Computed values

According to vdW-DF-cx, Nd2Te3 (Pnma, No. 62) (remark: 4f levels left out) has a computed E_gap of 0.00 eV. In the lab, Nd2Te3 (phase not stated) shows a band gap of 0.8 eV.
According to HSEsol, Pb4FeSb6S14 (P2_1/c, No. 14) has a computed E_gap of 1.67 eV.
According to HSEsol, RTP (RbTiO(PO4)) has a computed E_gap of 4.93 eV. Measurements on RbTiO(PO4) (Pna21) find an optical gap of 3.22 eV (along c, polarized transmission).
According to PBE0, rock-salt AgCl (Fm-3m) (on the r2SCAN structure) has a computed E_gap of 3.10 eV. In experiments on it, the band gap is 3.2 eV (298 K).
According to PBE0, RbClO3 (R3m, No. 160) has a computed E_gap of 7.97 eV.
According to HISS, CsGdCdSe3 (Cmcm, No. 63) (on the r2SCAN+rVV10 structure) has a computed E_gap of 3.51 eV. When it is measured, the band gap is 2.54 eV (single crystal, (001) face).
At the revTPSS level, iridarsenite (IrAs2) (P21/c) shows a computed E_gap of 0.92 eV. In the lab, it shows an optical gap of 1.0 eV (arsenopyrite type, powder, 298 K, approximate value, diffuse reflectance).
According to BLYP, A15 V3Sn has a computed E_gap of 0.00 eV. When it is measured, the band gap is 0 eV (A15, a metal, no gap).
According to HISS, scheelite-type SrMoO4 (I41/a) (on the r2SCAN structure) has a computed E_gap of 5.97 eV.
According to G0W0 from r2SCAN, Ge-I (on the r2SCAN structure) has a computed E_gap of 0.77 eV.
At the vdW-DF-cx level, Hg7InS6Cl5 (P-1, No. 2) shows a computed E_gap of 1.52 eV. Experiment gives Hg7InS6Cl5 (triclinic) a band gap of 2.54 eV.
At the HISS level, marcasite-type RuAs2 (Pnnm, No. 58) (on the r2SCAN structure) shows a computed E_gap of 1.19 eV. As measured, it has a band gap of 0.69 eV (powder, temperature-dependent resistivity).
According to PBE+U, CoGa2O4 (Imma) has a computed E_gap of 1.01 eV. In the lab, CoGa2O4 (Fd-3m) shows an optical gap of 3.55 eV (single crystal, melt-grown bulk, ellipsometry).
At the BEEF-vdW level, BiO(IO3) (Pca21) shows a computed E_gap of 2.60 eV. Measurements on it find an optical gap of 3.17 eV (powder, indirect, hydrothermal 72 h, 52 nm crystallites, diffuse reflectance Tauc plot).
According to TASK, Cs2AgBiBr6 double perovskite (on the r2SCAN+rVV10 structure) has a computed E_gap of 2.22 eV. Experiment gives Cs2AgBiBr6 (Fm-3m) a band gap of 1.9 eV (double perovskite).
At the revPBE+D3 level, KClO4 (Pnma, No. 62) shows a computed E_gap of 5.78 eV. As measured, it has a band gap of 6.0 eV (approximate value).
At the HSE level, Li3NiCoMnO6 (C2, No. 5) shows a computed E_gap of 3.45 eV.
At the r2SCAN0 level, gurimite (Ba3V2O8) (on the r2SCAN structure) shows a computed E_gap of 6.46 eV. Measurements on Ba3V2O8 (R-3m) find a band gap of 3.57 eV (powder, UV-vis diffuse reflectance).
At the r2SCANh level, Ga4SnSe7 (Pc, No. 7) shows a computed E_gap of 2.64 eV. In the lab, it shows a band gap of 2.55 eV.
According to DD-r2SCANH with spin-orbit coupling, LuCd4O(BO3)3 (Cm, No. 8) (on the r2SCAN structure) has a computed E_gap of 5.08 eV.
According to B3LYP, Ba3GeS5 (Pnma, No. 62) has a computed E_gap of 3.48 eV. Experimentally, it has a band gap of 3.0 eV (orthorhombic, single crystal).
According to B3LYP, orthorhombic Al2W3O12 has a computed E_gap of 6.36 eV.
At the PBE0 level, α-BeCl2 (Ibam, No. 72) shows a computed E_gap of 8.39 eV.
At the PBE0 level, SrHI3O9 (P2_1/c, No. 14) (on the r2SCAN structure) shows a computed E_gap of 5.32 eV.
According to HSEsol, α-ThSi2-type LaSi2 has a computed E_gap of 0.00 eV. Measurements on LaSi2 (I41/amd) find a band gap of 0 eV (a metal, no gap).
According to r2SCAN0, PbF2 (Fm-3m, No. 225) has a computed E_gap of 6.80 eV. When PbF2 (Fm-3m) is measured, the band gap is 5.84 eV (298 K, reflectance).
At the B3LYP level, antifluorite Na2Se shows a computed E_gap of 3.32 eV.
According to B3LYP, natrotantite (Na2Ta4O11) has a computed E_gap of 5.27 eV. In experiments on Na2Ta4O11 (R-3c), the band gap is 4.3 eV (powder).
According to HSE06 with spin-orbit coupling, Tl6SI4 (P4/mnc, No. 128) (on the r2SCAN+rVV10 structure) has a computed E_gap of 1.78 eV. Measurements on it find a band gap of 2.04 eV (direct).
According to CAM-B3LYP, CsInCl3 (I4/m, No. 87) (on the r2SCAN+rVV10 structure) has a computed E_gap of 5.20 eV. Experiment gives it an optical gap of 2.9 eV (charge-ordered distorted double perovskite, 300 K, optical absorbance in diamond anvil cell).
According to an optimally tuned hybrid with spin-orbit coupling, LiZnP (F-43m) (on the r2SCAN structure) has a computed E_gap of 2.01 eV. When it is measured, the band gap is 2.04 eV (direct).
According to HSEsol, Pb3Bi(PO4)3 (Cc, No. 9) has a computed E_gap of 5.08 eV.